Formula; Space group; System; Theory; Remark; Result; experiment
SrPbMgO2ICl; Cm; -; PBEsol; -; average volume per atom 22.8 Å3/atom; -
tungstenite (WS2); P63/mmc; 4 GPa; PET-OMat-S+D3(BJ) (machine-learned potential); -; average volume per atom 16.6 Å3/atom; WS2 (P63/mmc) at ambient pressure: volume = 17.68 Å³/atom (diffraction)
Cd2NF; I41/amd; -; r²SCAN; -; density of states within about 0.2 eV of the Fermi energy 0.088 states/eV per atom; -
B19 MoRh; Pmma; shear strain of +1.5% between the [100] and [001] directions; PBEsol; -; "density of states within about 0.2 eV of the Fermi energy 0.763 states/eV per atom; mean Fermi velocity ⟨v_F⟩ 5.103 10⁵ m/s; E_strain 1.322 meV atom⁻¹; shearing stress 2.007 GPa"; -
ε-Ti2N; -; (110) biaxial strain, ε = -3%; GFN1-xTB (tight binding); without LO-TO splitting; highest Γ-point phonon frequency 416 cm-1; -
C15 TiCo2; -; (110) biaxial strain, ε = +2%; MS-PBEl; -; average volume per atom 12.2 Å3/atom; unstrained TiCo2 (Fd-3m): volume = 12.55 Å³/atom (diffraction)
Sc2AlGa; P4/mmm; -; PET-OMAD-S (machine-learned potential); -; heat of formation -0.55 eV per atom; -
CsKPbF6; P3m1; (0001) biaxial strain, ε = -3%; DD-RSH-CAM; -; calculated VBM–CBM gap 9.13 eV; -
AlGa3SbAs3; Pm; -; rMS-RPBEl; -; heat of formation -0.31 eV per atom; -
Mg2NiPd; Fm-3m; -; PBEsol; -; softest optical mode frequency at q = 0 (negative if unstable) 129.5 cm-1; -
MoRuRhSi; I4/mmm; -; HSE06; doubtful: the cell and its end members may not have kept one structure; E_mix (ref. MoRu2Si and MoRh2Si, both P4/mmm) -34.75 meV atom⁻¹; -
Au2CdSnS3Se; Cm; -; r²SCAN; -; softest optical mode frequency at q = 0 (negative if unstable) 16.75 cm-1; -